First-principles data

DFT-HSE06 gives Li2TiS3 [C2/c] a calculated band gap of 1.17 eV. DFT-HSE06 predicts that KSrSF [P4/mmm] has a calculated band gap of 4.01 eV. DFT-HSE06 gives LaTaON2 [Cc] a calculated band gap of 2.20 eV. Experiment gives LaTaON2 (phase not stated) an optical gap of 2.0 eV (powder, diffuse reflectance onset). DFT-HSE06 predicts that fergusonite LuNbO4 [C2/c] has a calculated band gap of 5.23 eV. DFT-HSE06 gives MgHgO2 [R-3m] a calculated band gap of 3.21 eV. DFT-r2SCAN gives GdHf3H8 [Pm-3m] a calculated band gap of 0.00 eV. DFT-HSE06 predicts that CrSnO2F [P4mm] has a calculated band gap of 2.52 eV. r²SCAN+rVV10 gives KInH4 [I41/a] a calculated band gap of 4.56 eV. r²SCAN+rVV10 gives LaMgPb [I4/mmm] a calculated band gap of 0.00 eV. r²SCAN+rVV10 gives PtI3 [C2/c] a calculated band gap of 0.46 eV. DFT-HSE06 predicts that KNbTeS [P63mc] has a calculated band gap of 1.14 eV. DFT-r2SCAN gives anatase-type SnO2 [I41/amd] a calculated band gap of 2.33 eV. Experimentally, SnO2 (P42/mnm) has a band gap of 3.6 eV (300 K, optical). DFT-HSE06 predicts that KBi2O2Cl3 [Cmcm] has a calculated band gap of 3.57 eV. DFT-r2SCAN predicts that LiGdCoH6 [F-43m] has a calculated band gap of 0.00 eV. HSE06+D3 gives demicheleite-(Cl) (BiSCl) a calculated band gap of 2.47 eV. Experimentally, it has a band gap of 1.89 eV (SbSI type). DFT-r2SCAN gives La4Ge3 [I-43d] a calculated band gap of 0.00 eV. DFT-r2SCAN gives PrPdSi3 [I4mm] (remark: 4f levels left out) a calculated band gap of 0.00 eV. DFT-r2SCAN predicts that Ni3Si [Pm-3m] has a calculated band gap of 0.00 eV. Measurements on it find a band gap of 0 eV (metallic, no gap). DFT-HSE06 predicts that Ga5GeP3S [C2221] has a calculated band gap of 2.02 eV. DFT-HSE06 gives BiSBr [Pnma] a calculated band gap of 2.43 eV. In the lab, it shows a band gap of 1.95 eV (experimental value quoted from Springer Materials). GW (G0W0 from r²SCAN) predicts that Sr(PF6)F [P-1] (start: r²SCAN) has a calculated band gap of 11.96 eV. DFT-HSE06 gives Na2PbSCl2 [I4/mmm] a calculated band gap of 1.70 eV. DFT-HSE06 predicts that CuTaCl6 [R3] has a calculated band gap of 1.92 eV. DFT-HSE06 predicts that Rb2CrO4 [Pnma] has a calculated band gap of 4.60 eV.